Calculated properties

vdW-DF2 run on Ca2Ni3As [R-3m] finished: cell volume per atom = 17.6 Å³ per atom
SCAN+rVV10 run on NbCr3C4 [Pm-3m], -2% biaxial strain parallel to (001) (remark: doubtful) finished: cell volume per atom = 9.4 Å³ per atom
DFT-PBEsol run on SnO2 [P2_1] finished: cell volume per atom = 21.7 Å³ per atom [measured: SnO2 (P42/mnm): volume 11.91 Å³/atom (diffraction)]
DFT-r2SCAN run on Ba2MgAgAl4 [C2/m] finished: cell volume per atom = 28.5 Å³ per atom
DFT-r2SCAN run on La2PdZnSb2O2 [P-4m2] finished: cell volume per atom = 21.2 Å³ per atom
r2SCAN+rVV10 run on Zr4S6SeTe [P3m1] finished: cell volume per atom = 24.2 Å³ per atom
PET-OMat-S (machine-learned potential) run on SnPb2TeO4Br2 [Amm2], +2.4% biaxial strain in the (100) plane finished: cell volume per atom = 21.9 Å³ per atom
r2SCAN+rVV10 run on HfNi2Ru4Zn [Amm2], -2.25% biaxial strain parallel to (001) finished: cell volume per atom = 13.3 Å³ per atom
DFT-r2SCAN run on ZrV2SiC4 [P3m1] finished: cell volume per atom = 12.2 Å³ per atom
r2SCAN+rVV10 run on montroydite (HgO) [Pnma], -1.5% [100] uniaxial strain finished: cell volume per atom = 16.1 Å³ per atom [measured: unstrained HgO (Pnma): volume 16.07 Å³/atom (diffraction)]
DFT-r2SCAN run on Li3AcSb2 [P-3m1] finished: cell volume per atom = 24.6 Å³ per atom
PET-OMat-S (machine-learned potential) run on PtLi8 [I4/mmm] finished: cell volume per atom = 17.0 Å³ per atom